{"compound": "NiSnSb(010) slab", "space_group": "Pmn2_1", "system": "10.9 Å thick layer", "method": "DFT (r2SCAN)", "γ_surf [J/m^2]": 1.27}
{"compound": "SnClBr", "space_group": "Pnma", "system": "neutral H interstitial, 24-atom cell, from the pure elements", "method": "MACE-MPA-0 (machine-learned potential)", "remark": "doubtful: it includes the strain energy of another functional's geometry", "formation enthalpy [eV]": 1.07}
{"compound": "Pt9Pd2Au", "space_group": "P4/mmm", "system": "point defect Zn_Pt (site 3 of 4), substitution level 1/36", "method": "MACE-MPA-0 (machine-learned potential)", "substitution energy E_sub [eV]": -1.33}
{"compound": "In3Ga2PAs4", "space_group": "Cm", "method": "DFT (PBEsol)", "lowest zone-centre optic mode frequency (negative when imaginary) [1/cm]": 47.70}
{"compound": "FePtNi5", "space_group": "R3m", "method": "DFT (PBEsol)", "unit-cell parameter a [angstrom]": 2.552, "lattice parameter c [angstrom]": 42.56}
{"compound": "Ni3Ge2(0001) slab", "space_group": "R-3m", "system": "12.2 Å thick layer", "method": "hybrid DFT (HSE06)", "theoretical energy band gap [eV]": 0.00}
{"compound": "La3Pt4Ge2Si2", "space_group": "Immm", "method": "DFT (PBEsol)", "density of electronic states g(E) within roughly 0.4 eV on either side of the Fermi level [states/eV per atom]": 0.656}
{"compound": "Mg5Rh6Te", "space_group": "Cmmm", "system": "(010) surface, 13.1 Å film", "method": "DFT (PBEsol)", "γ_surf [J/m^2]": 1.77}
{"compound": "ZrNi2Al5(100) slab", "space_group": "I4/mmm", "system": "4.0 Å thick layer", "method": "SG4", "remark": "doubtful: it includes the strain energy of another functional's geometry", "γ_surf [J/m^2]": 2.05}
{"compound": "Y4Cu2ZnGa", "space_group": "R-3m", "system": "point defect Sn_Ga, substitution level 1/4", "method": "DFT (r2SCAN)", "density of electronic states g(E) within roughly 0.4 eV on either side of the Fermi level [states/eV per atom]": 0.685}
{"compound": "GeTe", "space_group": "R-3m", "system": "sheet, 2 layers", "method": "hybrid DFT (HSE06)", "theoretical energy band gap [eV]": 0.44, "lab value": "bulk GeTe (amorphous): optical gap = 0.5 eV (300 K, photon energy where absorption coefficient is 100 cm-1, optical absorption)"}
{"compound": "TiTa2NbC4(100) slab", "space_group": "I-4m2", "system": "6.6 Å thick layer", "method": "DFT (PBEsol)", "γ_surf [J/m^2]": 1.77}
{"compound": "Ba4SrGaAl5", "space_group": "P-6m2", "system": "neutral point defect V_Ba (16-fold site), supercell size: 44 atoms", "method": "DFT (r2SCAN)", "mean outward relaxation of the nearest neighbours around the defect [angstrom]": -0.027, "largest displacement magnitude among host-lattice atoms [angstrom]": 0.331}
{"compound": "tungsten monoboride (WB)", "space_group": "C2/c", "system": "point defect Pt_W, substitution level 1/14", "method": "DFT (r2SCAN)", "density of electronic states g(E) within roughly 0.4 eV on either side of the Fermi level [states/eV per atom]": 0.354}
{"compound": "Sr2FeAlO6", "space_group": "P4/mmm", "system": "point defect Si_Al, substitution level 1/4", "method": "PBEsol+DMFT", "long-time d-shell moment in the paramagnet (maximum over sites) [μB]": 3.125, "max. d-shell μ_inst [μB]": 3.361}
{"compound": "Y5Zr3N8", "space_group": "R-3m", "method": "DFT (LDA)", "density of electronic states g(E) within roughly 0.4 eV on either side of the Fermi level [states/eV per atom]": 0.210}
{"compound": "UCoAs2", "space_group": "P4/nmm", "method": "BEEF-vdW", "density of electronic states g(E) within roughly 0.4 eV on either side of the Fermi level [states/eV per atom]": 1.380, "spin polarization near EF [%]": 55.66, "largest on-site spin moment [μB]": 1.478}
{"compound": "Sc2VRh5B2", "space_group": "P4/mbm", "system": "point defect Nb_V, substitution level 1/4", "method": "SevenNet-l3i5 (machine-learned potential)", "substitution energy E_sub [eV]": 0.01}
{"compound": "Tl2InTiCl6", "space_group": "R-3", "method": "MS-PBEl", "largest on-site spin moment [μB]": 0.922}
{"compound": "Hf3Zr2CN4", "space_group": "C2/m", "system": "neutral Hf vacancy (site 1 of 2), 30-atom cell", "method": "DFT (r2SCAN)", "density of electronic states g(E) within roughly 0.4 eV on either side of the Fermi level [states/eV per atom]": 0.223}
{"compound": "Au3In4Sb2(010) slab", "space_group": "Immm", "system": "4.7 Å thick layer", "method": "DFT (r2SCAN)", "γ_surf [J/m^2]": 0.46}
{"compound": "Ta6NbVC4", "space_group": "P3m1", "system": "neutral vanadium-on-Nb antisite, 48-site supercell, all Δμ = 0 relative to the elemental phases", "method": "DFT (PBEsol)", "formation enthalpy [eV]": 0.27}
{"compound": "CaIrInGa2Al(001) slab", "space_group": "Pmma", "system": "14.2 Å thick layer", "method": "hybrid DFT (HSE06)", "density of electronic states g(E) within roughly 0.2 eV on either side of the Fermi level [states/eV per atom]": 0.360}
{"compound": "FrZnBi", "system": "(11-20)-oriented slab, thickness ~9 Å, As replacing the outermost Bi atoms", "method": "BEEF-vdW", "electron affinity (EA) [eV]": 2.77}
{"compound": "MgCd3S4", "space_group": "P-4m2", "method": "DFT (r2SCAN)", "unit-cell parameter a [angstrom]": 4.124, "lattice parameter c [angstrom]": 11.62}
{"compound": "Sc2Rh6B", "space_group": "Fm-3m", "system": "(111) surface, 18.3 Å film", "method": "r2SCAN+SOC", "density of electronic states g(E) within roughly 0.2 eV on either side of the Fermi level [states/eV per atom]": 0.767}
{"compound": "Mg4Al2Ta2SeN7", "space_group": "P1", "system": "dopants on mutually distant sites", "method": "HISS", "theoretical maximum gap around the Fermi energy [eV]": 3.029, "theoretical energy gap between occupied and unoccupied states [eV]": 1.386}
{"compound": "SrAuP(100) slab", "space_group": "Immm", "system": "4.3 Å thick layer", "method": "optB88-vdW", "remark": "doubtful: it includes the strain energy of another functional's geometry", "γ_surf [J/m^2]": 1.05}
{"compound": "MgCo6P4", "space_group": "P-6m2", "method": "BEEF-vdW", "density of electronic states g(E) within roughly 0.4 eV on either side of the Fermi level [states/eV per atom]": 0.613}
{"compound": "Ta2CrS6", "space_group": "C2/m", "method": "r2SCAN+D3(BJ)", "mean atomic volume [Å3/atom]": 19.7}
{"compound": "Hg5O4Br2", "space_group": "Ibam", "method": "DFT (PBEsol)", "unit-cell parameter a [angstrom]": 6.164, "b-axis lattice constant [angstrom]": 11.89, "lattice parameter c [angstrom]": 11.69, "lab value": "a = 6.08, b = 11.89, c = 11.76 Å (diffraction, on the paper's own axes)"}
{"compound": "Rb2VF2Cl4", "space_group": "C2/m", "system": "(110) surface, 11.2 Å film", "method": "HSEsol", "ionisation energy [eV]": 7.61}